Calculated properties

DD-RSH-CAM run on C4H10N2O4 (space group P2_12_12_1), -0.5% biaxial strain in the (001) plane finished: computed E_g = 9.66 eV [measured: unstrained C4H10N2O4 (P212121): optical gap = 5.1 eV (single crystal, UV-vis absorbance and diffuse reflectance edge)]
SCAN+rVV10 run on HoBi2O4Cl (space group P4/mmm) finished: magnetic moment per atom = 0.50 μB/atom